Calculations on AuO2 (R-3m) with optB88-vdW yield a softest optical mode frequency at q = 0 (negative if unstable) of 309.1 cm^-1.
Calculations on Ni2In-type MnNiGe with PBE yield an electronic density of states near the Fermi level (within about 0.2 eV) of 0.709 states/eV per atom, a spin polarisation in the vicinity of the Fermi level of -19.56 % and a largest on-site spin moment of 2.911 μB.
Calculations on Sn (#194) with PBE yield an average nearest-neighbor distance ⟨d<sub>NN</sub>⟩ of 2.874 Å, a cell length a of 4.700 Å, a c lattice constant of 15.36 Å and a ⟨d⟩ from the Sn site to its 4 NNs of 2.879 Å.
Calculations on ω-Mo with optB88-vdW yield an electronic density of states near the Fermi level (within about 0.2 eV) of 1.275 states/eV per atom and a Fermi velocity averaged over the Fermi surface of 4.370 10⁵ m/s.
Calculations on HgZn<sub>3</sub>S<sub>3</sub>Se (#156) with r²SCAN yield a V/N of 21.7 Å^3/atom.
Calculations on Ag2VNbO6 (Fm-3m) with PBEsol (remark: without LO-TO splitting) yield a highest optical phonon frequency at Γ of 896 cm^-1.
With r²SCAN, we obtain for Hf3Ti2Ga3 (P63/mcm) a calculated bandgap of 0.00 eV.
With PET-OMat-S (machine-learned potential), we obtain for Cd6STe5 (Cm) a softest optical mode frequency at q = 0 (negative if unstable) of 28.85 cm^-1.
With PET-MAD-S 1.6 (machine-learned potential), we obtain for MgZn<sub>4</sub>S<sub>4</sub>Se (#160) ((0001) in-plane biaxial strain of +1.2%) a V/N of 21.1 Å^3/atom.
With PBEsol, we obtain for BaSb<sub>2</sub>O<sub>6</sub> (#162) a softest optical mode frequency at q = 0 (negative if unstable) of 92.77 cm^-1.
With PBE, we obtain for the chromium zinc telluride CrZn<sub>2</sub>Te<sub>3</sub> (#44) a maximum first-shell bond length around tellurium of 2.719 Å.
With LDA, we obtain for Ti<sub>2</sub>Pd<sub>2</sub>GeSi (#31) (constrained to the Ti<sub>2</sub>Ni<sub>2</sub>GeSi lattice) (remark: doubtful: the average over energy may be far from the value at the Fermi level itself, and can even change the other way) an electronic density of states near the Fermi level (within about 0.4 eV) of 0.392 states/eV per atom.
With PET-OMat-S (machine-learned potential), we obtain for HfCu2Al (P4mm) an E<sub>f</sub> of -0.20 eV per atom.
Measurements on ZrO2 (monoclinic, P21/c) find a smallest direct gap of 5.3 eV (electron energy loss spectroscopy). With GW (G0W0 from PBE), we obtain for polar orthorhombic ZrO<sub>2</sub> a calculated minimum vertical band gap of 5.498 eV.
With PBEsol, we obtain for Nb2CSb (P63/mmc) (on the lattice of Nb2CAs) a softest optical mode frequency at q = 0 (negative if unstable) of 125.1 cm^-1.
With r²SCAN, we obtain for Fe<sub>3</sub>Co<sub>5</sub> intermetallic (#25) an electronic density of states near the Fermi level (within about 0.2 eV) of 0.610 states/eV per atom, a spin polarisation in the vicinity of the Fermi level of -56.90 % and a largest on-site spin moment of 3.011 μB.